Within revPBE, B1 SiC is found to have a density of states within about 0.2 eV of the Fermi energy of 0.140 states/eV per atom.
Within PBE+D3(BJ), NbPt2Te6 (C2/m) is found to have a density of states within about 0.2 eV of the Fermi energy of 0.732 states/eV per atom.
RbLaRu2O6 (P4/mmm, tetragonal) was studied in LDA, where its density of states within about 0.2 eV of the Fermi energy equals 0.728 states/eV per atom and its highest spin moment of any atom equals 0.000 Bohr magnetons.
CrNi3Tl2Se4 (P-4m2) (+1% uniaxial strain along [001]) was studied in PBE, where its density of states within about 0.2 eV of the Fermi energy equals 0.939 states/eV per atom, its spin polarisation of the electronic states near the Fermi level equals 41.62 % and its highest spin moment of any atom equals 2.785 Bohr magnetons.
Within PBE, NaFeAs (P4/nmm, tetragonal) is found to have a density of states within about 0.2 eV of the Fermi energy of 0.652 states/eV per atom and a highest spin moment of any atom of 1.824 Bohr magnetons. Measurements on NaFeAs (P4/nmm) find an ordered moment of 0.17 μB (for Fe).
alpha-Sn (-1.5% biaxial strain in the (001) plane) was studied in PBEsol+SOC, where its density of states within about 0.2 eV of the Fermi energy equals 0.078 states/eV per atom.
CdSn3O4 (Pm-3m, cubic) (on the lattice of CdNi3O4) was studied in TPSS, where its density of states within about 0.2 eV of the Fermi energy equals 0.151 states/eV per atom.
Within PW91, MoReTe4 (P-6m2, hexagonal) is found to have a density of states within about 0.2 eV of the Fermi energy of 0.619 states/eV per atom, a spin polarisation of the electronic states near the Fermi level of 13.88 % and a highest spin moment of any atom of 0.282 Bohr magnetons.
NaAgSc2Te2Se2 (P4/mmm, tetragonal) (+5.4% shear strain between [110] and [001]) was studied in PBEsol, where its density of states within about 0.2 eV of the Fermi energy equals 0.265 states/eV per atom, its E(ε) − E(0) equals 3.421 meV per atom and its shear stress component equals 0.864 GPa.
Within PBE, Pd6GeBi (R-3m, rhombohedral) (-1.5% biaxial strain in the (0001) plane) is found to have a density of states within about 0.2 eV of the Fermi energy of 0.582 states/eV per atom, an E(ε) − E(0) of 4.677 meV per atom and a ⟨σ∥⟩ (tension positive) of -2.991 GPa.
CoNiSi4 (P4/mmm) (at 1.5 GPa) was studied in revPBE, where its density of states within about 0.2 eV of the Fermi energy equals 0.181 states/eV per atom.
RuNbO4 (Cmmm, orthorhombic) (+1.6% uniaxial strain along [100], other dimensions held) was studied in PBE, where its density of states within about 0.2 eV of the Fermi energy equals 0.537 states/eV per atom, its spin polarisation of the electronic states near the Fermi level equals -44.31 %, its highest spin moment of any atom equals 0.648 Bohr magnetons, its E(ε) − E(0) equals 4.096 meV per atom and its uniaxial stress σ (positive in tension) equals 7.109 GPa.
Within PBEsol, PtAgCuAl (Pmmm, orthorhombic) (at 3 GPa) is found to have a density of states within about 0.2 eV of the Fermi energy of 0.366 states/eV per atom and a Fermi-surface average of vF of 7.101 10⁵ m/s.
Within PBE+D3(BJ), WSe3 (P4/nmm, tetragonal) is found to have a density of states within about 0.2 eV of the Fermi energy of 0.334 states/eV per atom and a total-energy difference E − E_P4/ncc of 302.1 meV per atom.
MnRuCo2Pb2 (P-3m1) was studied in revPBE, where its density of states within about 0.2 eV of the Fermi energy equals 0.544 states/eV per atom, its spin polarisation of the electronic states near the Fermi level equals 17.15 % and its highest spin moment of any atom equals 3.470 Bohr magnetons.
Within PBEsol, NaLaTa2O6 (P4/mmm, tetragonal) (+2% biaxial strain in the (110) plane) is found to have a density of states within about 0.2 eV of the Fermi energy of 0.287 states/eV per atom, an E(ε) − E(0) of 9.320 meV per atom and a ⟨σ∥⟩ (tension positive) of 5.813 GPa.
In2GaPAs2 (Immm, orthorhombic) was studied in LDA, where its density of states within about 0.2 eV of the Fermi energy equals 0.530 states/eV per atom.
Within PBEsol, V3CdN (Pm-3m, cubic) is found to have a density of states within about 0.2 eV of the Fermi energy of 1.435 states/eV per atom, a highest spin moment of any atom of 0.011 Bohr magnetons and a spin polarisation of the electronic states near the Fermi level of 6.93 %.
VReS4 (P-6m2, hexagonal) was studied in PBE, where its density of states within about 0.2 eV of the Fermi energy equals 0.874 states/eV per atom.
Within r2SCAN, K2VCS (P-6m2, hexagonal) is found to have a density of states within about 0.2 eV of the Fermi energy of 0.619 states/eV per atom, a spin polarisation of the electronic states near the Fermi level of 55.83 % and a highest spin moment of any atom of 1.570 Bohr magnetons.
SnSi3C4 (Cm, monoclinic) was studied in PBEsol, where its density of states within about 0.2 eV of the Fermi energy equals 0.185 states/eV per atom.
Within PBEsol, YbTiWO6 (P4mm, tetragonal) is found to have a density of states within about 0.2 eV of the Fermi energy of 0.777 states/eV per atom.
B2 MgSc (Pm-3m) (+2% uniaxial strain along [110]) was studied in rVV10, where its density of states within about 0.2 eV of the Fermi energy equals 1.273 states/eV per atom and its Fermi-surface average of vF equals 2.940 10⁵ m/s.
Within BLYP, RhCuAl2 (P4mm, tetragonal) (-2% biaxial strain in the (001) plane) is found to have a density of states within about 0.2 eV of the Fermi energy of 0.435 states/eV per atom, a Fermi-surface average of vF of 4.907 10⁵ m/s, an E(ε) − E(0) of 6.858 meV per atom and a ⟨σ∥⟩ (tension positive) of -3.665 GPa.